Calculated properties

Calculations on zinc-blende SiGe in F-43m (+1% biaxial strain in the (111) plane) with HSEsol yield a calculated band gap of 0.99 eV. In the lab, Si0.5Ge0.5 (alloy, amorphous) shows an optical gap of 1.45 eV (film, hydrogenated a-Si,Ge:H, about 50 at.% Ge, glow discharge, Tauc plot).
With DFT (PBEsol), we obtain for InAlPAs in P3m1, no. 156 (-4.5% uniaxial strain along [1-100]) a calculated band gap of 0.90 eV.
With DFT (r2SCAN), we obtain for MgCu2SnS4 in P-42m, no. 111 (on the lattice of MgCu2SnSe4) (remark: doubtful: the gap is so narrow that the bands may be crossed or inverted) a calculated band gap of 0.08 eV. In experiments on unstrained MgCu2SnS4 (I-42m), the band gap is 1.6 eV.
Calculations on CsRb2InBr3Cl in Pm (+0.8% biaxial strain in the (001) plane) with DFT (r2SCAN) yield a calculated band gap of 3.59 eV.
With CAM-B3LYP, we obtain for NaAg2BiBr3Cl3 in P1, no. 1 (remark: doubtful: the k-points may have missed a band edge, or a crossing of bands) a calculated band gap of 6.45 eV.
With DD-r²SCANH, we obtain for MgZn2O3 in P63mc a calculated band gap of 4.37 eV. Experimentally, MgZn2O3 (alloy, P63mc) has a band gap of 3.99 eV (film, optical transmission).
With PBEsol+DMFT, we obtain for K3MgCoBiO6 in C2, no. 5 a calculated band gap of 1.76 eV.
Calculations on HfWSe4 in C2/m, no. 12 with OFR2 yield a calculated band gap of 0.00 eV.
With HSE12s, we obtain for GaAl3N2P2 in P3m1 (+1.5% biaxial strain in the (0001) plane) a calculated band gap of 0.21 eV.
Calculations on AgHfNbO5 in C2/c, no. 15 (on the lattice of AgHfVO5) with HISS yield a calculated band gap of 4.44 eV.
With hybrid DFT (HSE06), we obtain for monoclinic Cu2GeS3 (-0.8% uniaxial strain along [001]) a calculated band gap of 1.28 eV. Experiment gives unstrained Cu2GeS3 (Cc) a band gap of 1.59 eV (exciton photoluminescence).
With HISS, we obtain for YTiB4 in Immm, no. 71 (on the lattice of YZrB4) a calculated band gap of 0.00 eV.